First-principles data

According to hybrid DFT (HSE06), the (010) facet of brookite TiO2 (space group Pbca, #61) (d_slab = 9.2 Å) has a theoretical energy band gap of 4.18 eV. When bulk TiO2 (brookite, Pbca) is measured, the band gap is 3.0 eV.
At the vdW-DF-cx level, the (11-20) facet of Al2Ga3As4Sb (space group R3m, #160) (d_slab = 4.1 Å) shows a theoretical energy band gap of 1.67 eV.
At the DFT-PBE level, a nanosheet of Bi2SbAsSe3Te3 shows a theoretical energy band gap of 0.75 eV.
At the HSE06@PBE level, the (001) surface of GeSiO4 (space group P21) (14.0 Å film) shows a theoretical energy band gap of 4.60 eV.
At the HSE06@PBE level, the (10-10) surface of wurtzite SiGe (space group P63mc) (6.8 Å film, hydrogen-capped) shows a theoretical energy band gap of 1.71 eV. Measurements on Si0.5Ge0.5 (alloy, amorphous) find an optical gap of 1.43 eV (film, hydrogenated a-Si,Ge:H, about 50 at.% Ge, magnetron sputtered, Tauc plot).
At the DFT-PBE level, CdZn4Te5 (space group I-4m2) shows a theoretical energy band gap of 0.93 eV.
According to hybrid DFT (HSE06), the (11-20) facet of lonsdaleite Ge (d_slab = 6.1 Å, hydrogen termination) has a theoretical energy band gap of 2.60 eV.
According to optB88-vdW, InBi2SbS2Te4 (space group Pm, #6) has a theoretical energy band gap of 0.38 eV.
At the HSE06@PBE level, CdPbCs2Br5Cl (space group P4/mmm, #123) shows a theoretical energy band gap of 2.18 eV.
At the PBE0@PBE level, InAl2BP4 (space group P3m1) shows a theoretical energy band gap of 1.61 eV.
At the DFT-PBEsol level, strontium hafnium tin oxide (Sr2HfSnO6) (space group Pmna, #53) shows a theoretical energy band gap of 2.82 eV.
According to DFT (LDA), In3P2As (space group P3m1, #156) has a theoretical energy band gap of 0.29 eV.
According to PBE+D3(BJ), rhombohedral BiAlO3 (space group R3c) has a theoretical energy band gap of 2.87 eV.
According to DFT-PBEsol, a nanosheet of Sn4TeS5Se2 has a theoretical energy band gap of 0.00 eV.
According to DFT-PBE, the (100) facet of La2Na2Sb2O (space group Imm2, #44) (d_slab = 9.4 Å) has a theoretical energy band gap of 0.40 eV.
At the HSE06@PBE level, a sheet of SnSSe (space group P21/m) (2 layers) shows a theoretical energy band gap of 1.55 eV. Experiment gives SnSSe (alloy, P-3m1) a band gap of 1.59 eV (nanostructure, diffuse reflectance).
According to DFT-PBEsol, mercury zinc telluride (HgZnTe2) (space group R3m, #160) (remark: doubtful: the gap is so narrow that the bands may be crossed or inverted) has a theoretical energy band gap of 0.04 eV.
According to HSE03, a nanosheet of orthorhombic GeS (space group Pnma, #62) (1-layer slab) has a theoretical energy band gap of 2.16 eV. In experiments on GeS (Pnma), the band gap is 1.6 eV (nanostructure, 60 layers, absorption edge).
At the hybrid DFT (HSE06) level, the (11-20) surface of CdHgTe2 (space group P3m1) (4.6 Å film) shows a theoretical energy band gap of 2.60 eV.
According to HSEsol, a (001) film of TiSe (about 9 Å thick) has a theoretical energy band gap of 0.00 eV.
According to DFT-PBEsol, Ge2SnSi3N8 (space group Pm, #6) has a theoretical energy band gap of 2.43 eV.
At the DFT-PBE level, AgBiAsI (space group R3m) (remark: doubtful: the gap is so narrow that the bands may be crossed or inverted) shows a theoretical energy band gap of 0.07 eV.
According to DFT-PBE, the (110) surface of Y2PtZn (space group P4/mmm) (7.5 Å film) has a theoretical energy band gap of 0.00 eV.
At the GLLB-SC level, W2MoS5Te (space group Cm) shows a theoretical energy band gap of 1.31 eV.
According to PBE+D3, NaBa3SbO6 (space group R-3c) has a theoretical energy band gap of 3.25 eV.
At the DFT-PBE level, the (11-20) facet of 211 MAX phase AlTi2C (d_slab = 7.7 Å) shows a theoretical energy band gap of 0.00 eV. Measurements on bulk AlTi2C (MAX phase, P63/mmc) find a band gap of 0 eV (a metal, no gap).
At the HSE06+D3(BJ) level, InGa4As5 (space group I-4) shows a theoretical energy band gap of 1.16 eV. Experimentally, Ga0.8In0.2As (alloy, F-43m) has a band gap of 1.13 eV (film, 300 K, direct, epitaxial single crystal on (100) GaAs, n = 1e17 to 1e18 cm-3, electroreflectance).
At the PBE+U level, the (10-10) surface of wurtzite ZnSe (space group P63mc) (3.4 Å film) shows a theoretical energy band gap of 2.59 eV. Measurements on ZnSe (P63mc) find a band gap of 2.87 eV (at 15 K, by transmission spectroscopy, on a single crystal).
According to DFT-PBEsol, Zn3CdS4 (space group P-43m) has a theoretical energy band gap of 1.72 eV. When Cd0.25Zn0.75S (alloy, P63mc) is measured, the band gap is 3.2 eV (film, optical absorption).
At the AM05 level, In4Cu2Ag2Pd5Ni3 (space group Cm, #8) shows a theoretical energy band gap of 0.00 eV.
At the LAK level, Li (space group R-3m, #166) shows a theoretical energy band gap of 0.00 eV. As measured, Li (phase not stated) has a band gap of 0 eV (a metal, no gap).
At the DFT-PBEsol level, the (100) surface of Cd3SeS2 (space group Imm2) (6.3 Å film) shows a theoretical energy band gap of 1.65 eV.